Simulation summary

[PBE] Tl2BaTe2O8 in R-3m: hole mass in the heaviest direction = 5.93 mₑ, density-of-states mass of the holes = 10.71 mₑ, holes' distance to the next band at their edge = 0.08 eV, holes' least distance to the next band, among the states near their edge = 0.00 eV
[r2SCAN+rVV10] TlOBr in R-3m: hole mass in the heaviest direction = 35.913 mₑ, holes' distance to the next band at their edge = 0.00 eV, mean electron mass within the layers = 0.17 mₑ
[a calculation of effective masses (r2SCAN on HSE06's structure, without spin-orbit coupling)] KLaSnSe3 in Pnma: hole mass in the heaviest direction = 5.78 mₑ, holes' distance to the next band at their edge = 0.06 eV, electrons' least distance to the next band, among the states near their edge = 0.00 eV, holes' least distance to the next band, among the states near their edge = 0.00 eV, distance from the electrons' edge to the other spin's = 0.00 eV, distance from the holes' edge to the other spin's = 0.00 eV
[r2SCAN] SrIn2P2 in R-3m: hole mass in the heaviest direction = 0.60 mₑ, holes' distance to the next band at their edge = 1.18 eV, mean mass of the heavier carrier = 0.18 mₑ
[r2SCAN+rVV10] half-Heusler YNiBi: hole mass in the heaviest direction = 0.28 mₑ, holes' distance to the next band at their edge = 0.00 eV, electrons' least distance to the next band, among the states near their edge = 2.07 eV, holes' least distance to the next band, among the states near their edge = 0.00 eV, mean mass of the heavier carrier = 0.62 mₑ [measured: hole mass 0.4 m_e (powder, 300 K, density-of-states mass from Seebeck and Hall data)]
[r2SCAN] Zn3WN4 in Pmn21: hole mass in the heaviest direction = 1.76 mₑ, holes' distance to the next band at their edge = 0.52 eV, electrons' least distance to the next band, among the states near their edge = 0.00 eV, holes' least distance to the next band, among the states near their edge = 0.42 eV, mean mass of the heavier carrier = 1.55 mₑ, ratio of the heavier carrier's mean mass to the lighter one's = 1.30
[r2SCAN+rVV10] RbAg3Te2 in C2/m: hole mass in the heaviest direction = 3.72 mₑ, holes' distance to the next band at their edge = 0.31 eV, electrons' least distance to the next band, among the states near their edge = 0.71 eV, holes' least distance to the next band, among the states near their edge = 0.12 eV
[r2SCAN+U+rVV10] TlNbO3 in R-3: hole mass in the heaviest direction = 1.35 mₑ, density-of-states mass of the holes = 0.78 mₑ, holes' distance to the next band at their edge = 1.88 eV, holes' least distance to the next band, among the states near their edge = 1.73 eV